Simulation summary

Compound, Symmetry, Case, Theory, Remark, Result, experimental value
HfZrSe₂Te₂, "P2/m, #10", "isolated sheet, 1 monolayer", r2SCAN, -, workfunction 5.0 eV, -
tetragonal tin monoxide, -, "In at the Sn position, 12.5% In substitution", PBE+D3(BJ), -, density of states within about 0.4 eV of the Fermi energy 0.117 states/eV per atom, -
SnZnSe₂, "R3m, #160", "isolated sheet, 1 monolayer", PBE+D3(BJ), -, calculated minimum direct band gap 1.332 eV, -
Al2NP, R3m, "(11-20) surface, 8.7 Å film", PBE, -, ionization potential 5.0 eV, -
Nb₃W₃C₅, "Cm, #8", "B at the C position (site 1 of 3), 6.67% B substitution", r2SCAN, -, density of states within about 0.4 eV of the Fermi energy 0.393 states/eV per atom, -
alpha-lithium oxide, -, "(311) facet, t_film = 12.6 Å", PBEsol+D3, doubtful: it includes the strain energy of another functional's geometry, specific surface energy 1.9 J m-2, -
TiSnSe₄, "C2/m, #12", -, rev-vdW-DF2, -, V/N 25 Å³/atom, -
Mo6C5, C2/m, "(110) surface, 8.9 Å film", PBE, -, specific surface energy 1.8 J m-2, -
CoAl2, I4/mmm, -, PBEsol, -, lowest optical phonon frequency at Γ (imaginary shown as negative) 232.9 1/cm, -
Ti₃Co₂NiSi₃, "Amm2, #38", "(110) facet, t_film = 3.5 Å", PBEsol, -, density of states within about 0.2 eV of the Fermi energy 0.756 states/eV per atom, -
ZrTa₂C₃, "Pmmm, #47", "neutral native C interstitial, 24-atom simulation cell", LDA, -, density of states within about 0.4 eV of the Fermi energy 0.281 states/eV per atom, -
L10 FeNi, P4/mmm, -, PBE, -, V/N 11 Å³/atom, volume 11.49 Å³/atom (diffraction)
InOCl, Pmmn, "sheet, 2 layers", PBE+D3, -, CBM effective mass 0.34 m_e, -
LiBeAs, "P4/nmm, #129", "(100) facet, t_film = 9.4 Å", PBE, -, ionization potential 4.2 eV, -
YSc₂InN₄, "P2/m, #10", "neutral Y-on-In antisite, 32-atom simulation cell, with respect to the elemental phases", r2SCAN, -, defect formation energy -4.1 eV, -
La₂Cl₃Br₃, "Pm, #6", "Se at the Cl position (next to 4 Br, 4 Cl and 3 La), 16.7% Se substitution", PBEsol, -, net magnetic moment of the simulation cell (spin only) 1 μ_B; largest on-site spin moment 0.447 μ_B, -
SnGeO4, Pmn21, "neutral Sn-on-Ge antisite, 24-atom cell", HSE06@PBE, -, calculated max. energy gap near E_F 3.136 eV; calculated HOMO-LUMO energy gap ΔE_HL 3.136 eV, -
cubic silver oxide, -, "(111) facet, t_film = 11.1 Å", LDA, -, electron affinity χ 5.3 eV, -
SrSnP, "P4/nmm, #129", "(100) facet, t_film = 10.8 Å", LDA, -, density of states within about 0.2 eV of the Fermi energy 0.327 states/eV per atom, -
PtSeTe, P3m1, "Bi substituting for Se, 1 in 9", PBE, "doubtful: the average over energy may be far from the value at the Fermi level itself, and can even change the other way", density of states within about 0.4 eV of the Fermi energy 0.329 states/eV per atom, -
Ta₅NbC₆, "C2/m, #12", "(100) facet, t_film = 9.4 Å", r2SCAN, doubtful: it includes the strain energy of another functional's geometry, specific surface energy 3.4 J m-2, -
Ag (silver), -, "(111) facet, t_film = 7.2 Å", PBEsol, doubtful, density of states within about 0.2 eV of the Fermi energy 0.312 states/eV per atom, -
TiMoS₄, "P6̄m2, #187", "Se at the S position (next to 3 Mo), 1/16 substitution", r2SCAN+D3(BJ), -, lattice constant a 3.252 Å; lattice constant c 12.19 Å; ⟨d⟩ from the doped site to its 3 NNs 2.536 Å; relative variation of the volume per atom 0.950 %, -
Hf2Zr2N3, R3m, -, PBE, doubtful, density of states within about 0.4 eV of the Fermi energy 0.445 states/eV per atom, -
BaAg₂O₂, "I4₁/amd, #141", "neutral vacancy on the Ag sublattice, 30-atom simulation cell", r2SCAN, -, average outward breathing displacement of the defect's nearest neighbours 0.220 Å; largest displacement magnitude among host-lattice atoms 0.247 Å, -
Hf2Ta3, C2/m, "(100) surface, 20.7 Å film", LDA, -, workfunction 3.6 eV, -
V6Ni16Si7, Fm-3m, -, MACE-MPA-0 (machine-learned potential), -, ΔE_f -0.5 eV per atom, -
NbSi3C4, P3m1, "Ta substituting for Nb, 1 in 4", r2SCAN+rVV10, doubtful: it includes the strain energy of another functional's geometry, ΔE_sub -0.4 eV, -
Ta₂O₅ (tantalum pentoxide), "Pmmn, #59", "(010) facet, t_film = 6.5 Å", PBEsol, -, specific surface energy 0.8 J m-2, -
HfZr, "P3̄m1, #164", -, PW91, -, density of states within about 0.4 eV of the Fermi energy 0.923 states/eV per atom, -
In₂GaB₃Al₂P₈, "Pm, #6", -, r2SCAN, -, ΔE_f -0.2 eV per atom, -
B20 PtAl, -, "Ga at the Al position, 1/16 substitution", PBE, doubtful, density of states within about 0.4 eV of the Fermi energy 0.181 states/eV per atom, -